- MgCd₃Se₃Te (Pmm2), -1% (001) biaxial strain: r2SCAN volume 23.5 Å³ per atom
- In (Im-3m): HSE03 volume 27.2 Å³ per atom [lab value: In (I4/mmm): volume 25.49 Å³/atom (diffraction)]
- lanthanum tantalum oxide (LaTaO₄) (I4₁/a), external pressure of 20 GPa: HSE06 volume 12.3 Å³ per atom [lab value: LaTaO4 (Cmc21) at ambient pressure: volume 13.61 Å³/atom (diffraction)]
- Ga₃Al₅PAs₇ (Pm), +1.6% uniaxial deformation along [001]: GFN1-xTB (tight binding) volume 22.5 Å³ per atom
- ZrTi₃Pd₄In₂Sb₂ (C2): PET-OMat-S (machine-learned potential) volume 20.4 Å³ per atom
- tin zirconium oxide (SnZrO₃) (P4mm), -0.5% uniaxial deformation along [110]: PBEsol volume 14.1 Å³ per atom
- calcium chromium oxide (CaCrO₂) (P4/mmm): r2SCAN (remark: not the ground state) volume 12.2 Å³ per atom
- vanadium chromium gallium carbide (VCrGaC) (P6₃mc): r²SCAN+rVV10 volume 11.3 Å³ per atom
- B₃Al₅As₃Sb₅ (R3m): PBEsol volume 22.7 Å³ per atom
- cesium rubidium palladium hydride (CsRb₃Pd₂H₈) (P-4), external pressure of 1 GPa: MACE-MPA-0 (machine-learned potential) volume 21.0 Å³ per atom
- Ca₄SSe₃ (Cmmm): PET-OMAD-S (machine-learned potential) volume 24.5 Å³ per atom
- Zr₆O₃N (R-3): r2SCAN volume 14.4 Å³ per atom
- Sc₂AsSe (Pmmn): optB86b-vdW volume 20.3 Å³ per atom
- AsS₂ (Pa-3): rev-vdW-DF2 volume 19.5 Å³ per atom
- HfMn₂Zn₃ intermetallic (P4/mmm): HSE03 volume 16.4 Å³ per atom
- NbCr₅ intermetallic (Cmmm): PBEsol volume 12.2 Å³ per atom
- aluminum gallium lead bromide (AlGaPbBr₆) (R3), +1% uniaxial deformation along [11-20]: SevenNet-0+D3(BJ) (machine-learned potential) volume 32.9 Å³ per atom
- Cs₄HClBr₂ (P2/m): PET-OMAD-S (machine-learned potential) volume 41.5 Å³ per atom
- K3NaAg2SbBi (Imm2): r2SCAN volume 33.1 Å³ per atom
- Hf2Pd3Au4 (C2/m): r2SCAN volume 16.9 Å³ per atom
- Sc₃RuGa₂Zn₃ intermetallic (P-62m): r²SCAN-L volume 17.4 Å³ per atom
- molybdenum gallium lead carbide (Mo₄GaPbC₂) (P-6m2): r²SCAN-L volume 14.5 Å³ per atom
- GeSb₄Se₇ (P-3m1): vdW-DF3-opt2 volume 26.0 Å³ per atom
- aluminum molybdenum carbide (Al₃MoC₄) (R-3m): HSE03 volume 9.7 Å³ per atom
- geikielite (MgTiO₃), R-3 site ordering, fraction of unlike pairs = 25%: HSE06 volume 10.2 Å³ per atom [lab value: MgTiO3 (R-3): volume 10.26 Å³/atom (diffraction)]
- C4H6N2Te4 (P-1), at 1 GPa: rVV10 volume 15.5 Å³ per atom
- Ag4Ni4Bi (I4/mmm): PBEsol volume 14.9 Å³ per atom
- Na₂VS₂F (C2/m): MACE-MPA-0 (machine-learned potential) volume 16.8 Å³ per atom
- Ca4BiSe2Cl (I4/mmm): PBEsol volume 27.2 Å³ per atom
- CoPt₄ intermetallic (I4/mmm), +0.8% (001) biaxial strain: EAM (force field) volume 14.2 Å³ per atom
- FeCo7 (Cmmm): MEAM (force field) volume 11.2 Å³ per atom
- Hg₇Se₅Te₂ (R3m), +0.75% (0001) biaxial strain: r2SCAN volume 31.6 Å³ per atom